Simulation summary

VTl2F4 in I4/mmm, +0.8% biaxial strain in the (001) plane by hybrid DFT (HSE06) => volume per atom 17.9 Å³/atom
kesterite-type Cu₂ZnSnS₄, +2% axial strain in the [001] direction by HSE12s => volume per atom 20.4 Å³/atom [measured: unstrained Cu2ZnSnS4 (I-4): volume 20.02 Å³/atom (293 K, diffraction)]